Within DFT (r2SCAN), Sr₅LaN₄ (C2/m) (+1% (100) biaxial strain) is found to have a unit-cell edge length a of 16.55 Å, a unit cell dimension b of 3.835 Å, a lattice parameter c of 7.844 Å, a density ρ of 4.302 g cm⁻³, a ⟨dNN⟩ of 2.567 Å and a min. Sr–1NN distance of 2.513 Å. Within DFT (r2SCAN), Cu₂O (Imma) (+0.5% (010) biaxial strain) is found to have a unit-cell edge length a of 6.652 Å, a unit cell dimension b of 7.467 Å, a lattice parameter c of 3.167 Å, a density ρ of 6.041 g cm⁻³, a ⟨dNN⟩ of 1.862 Å and a min. O–1NN distance of 1.859 Å. When unstrained Cu2O (Cu2O type, Pn-3m) is measured, the density is 6.1 g/cm³ (293 K, X-ray density). Within r²SCAN+D3(BJ), Hf₃ZrSe₃Te₅ (P3m1) (2 GPa) is found to have a unit-cell edge length a of 3.840 Å, a lattice parameter c of 25.40 Å, a density ρ of 7.686 g cm⁻³, a ⟨dNN⟩ of 2.759 Å, a min. Te–1NN distance of 2.844 Å and a longest Te–neighbour distance in the first coordination sphere of 2.894 Å. Hf₆RhPb₂ (P-62m) (+2% uniaxial strain parallel to [0001]) was studied in DFT (r2SCAN), where its unit-cell edge length a equals 7.954 Å, its lattice parameter c equals 3.560 Å, its density ρ equals 13.52 g cm⁻³, its ⟨dNN⟩ equals 2.859 Å, its min. Hf–1NN distance equals 2.642 Å and its longest Hf–neighbour distance in the first coordination sphere equals 3.560 Å. Within r²SCAN+D3(BJ), HfTe₅ (Cmcm) (-1.5% uniaxial strain parallel to [001]) is found to have a unit-cell edge length a of 4.011 Å, a lattice parameter c of 13.46 Å, a density ρ of 6.821 g cm⁻³, a ⟨dNN⟩ of 2.881 Å, a min. Te–1NN distance of 2.764 Å and a longest Te–neighbour distance in the first coordination sphere of 3.564 Å. In the lab, HfTe5 (Cmcm) shows a = 3.964, b = 14.443, c = 13.684 Å (10 K, powder diffraction, on the paper's own axes). In the lab, unstrained HfTe5 (Cmcm) shows a density of 6.806 g/cm³ (298 K, pycnometry). Within DFT (PBEsol), Ni₂Cu₃ (Immm) (+1% (100) biaxial strain) is found to have a unit-cell edge length a of 2.460 Å, a unit cell dimension b of 3.564 Å, a lattice parameter c of 12.56 Å, a density ρ of 9.293 g cm⁻³, a ⟨dNN⟩ of 2.460 Å and a min. Ni–1NN distance of 2.460 Å. BiSeI (P21/m) was studied in r²SCAN+D3(BJ), where its unit-cell edge length a equals 6.804 Å, its unit cell dimension b equals 4.226 Å, its lattice parameter c equals 7.527 Å, its density ρ equals 6.372 g cm⁻³, its ⟨dNN⟩ equals 2.953 Å and its lattice parameter β (conventional cell) equals 92.46 °. In the lab, BiSeI (Pnma) shows a density of 7.16 g/cm³ (298 K, X-ray). VAu (P4/mmm) was studied in DFT (r2SCAN) (remark: doubtful), where its unit-cell edge length a equals 2.778 Å and its ⟨dNN⟩ equals 2.778 Å.